## LiNiSiO4 in Imma
PBE+U results
calculated band gap on the k-point mesh, which may exceed the true gap (0 if below 0.1 eV): 0.27 eV

## aluminum titanate (Al₂TiO₅) in No. 36, uniaxially strained by +3% along [010]
rigid-ion Morse (force field) results
total energy per atom referenced to zero strain: 7.259 meV atom⁻¹
tension-positive uniaxial stress: 7.508 GPa

## Cd8S5Se3 in P3m1
PBE results
calculated direct band gap: 0.601 eV

## FePtNi2 in P-6m2, +2.4% uniaxial strain along [1-100]
AM05 results
total magnetic moment per atom: 1.06 μB per atom

## Zn₆SeS₂Te₃ in No. 157
PET-OMat-S (machine-learned potential) results
c44: 18.43 GPa
polycrystalline Poisson's ratio ν (Hill average): 0.309
longitudinal sound speed in the polycrystalline material: 4.035 km s⁻¹
transverse wave speed cT in a polycrystalline solid: 2.120 km s⁻¹
Debye temperature from elastic wave velocities: 240.2 K

## Al₂B₂N₃Sb in No. 156, pressure: 5 GPa
PET-OMAD-S (machine-learned potential) results
atomic volume: 10.8 Å³ per atom

## hafnium titanate (HfTiO₄) in No. 166
WC results
calculated direct band gap: 1.788 eV

## Sr₂InSbN₄ in No. 12
PBE results
crystallographic density Dx: 6.508 g/cm³
average distance from each atom to its closest neighbor: 2.341 Å
unit-cell parameter a: 11.78 Å
b: 3.458 Å
cell length c: 5.964 Å
interaxial angle β in the conventional cell: 100.7 deg

## Sc in R-3m
PBE results
atomic volume: 24.7 Å³ per atom
lab value: Sc (P63/mmc): volume = 24.81 Å³/atom (diffraction)

## Cu₂BaGeO₄ in No. 164
MACE-MPA-0 (machine-learned potential) results
c44: 7.06 GPa

## W₂Mo₂S₅Se₃ in No. 6, uniaxially strained by -1.2% along [100]
LDA results
calculated electronic band gap: 0.76 eV

## 4H-Ag in P63/mmc
PET-OMAD-S (machine-learned potential) results
atomic volume: 16.6 Å³ per atom
lab value: volume = 18.04 Å³/atom (diffraction)

## Pt3PdSi4 in Pm
SevenNet-0 (machine-learned potential) results
remark: without LO-TO splitting
highest phonon wavenumber at q = 0 (without LO–TO splitting): 333 cm-1

## Li₂TaVO₆ in No. 146
GW (G₀W₀@PBE) results
calculated direct band gap: 4.154 eV

## AlVS₄ in No. 82
PET-OMat-S (machine-learned potential) results
Voigt–Reuss–Hill shear modulus: 11.06 GPa
E_VRH: 26.35 GPa
c11: 25.71 GPa
c12: 0.97 GPa
c13: 11.56 GPa
c33: 37.62 GPa

## InAlP₂ in No. 160, under biaxial strain of +2% in the (0001) plane
PBE results
atomic volume: 24.2 Å³ per atom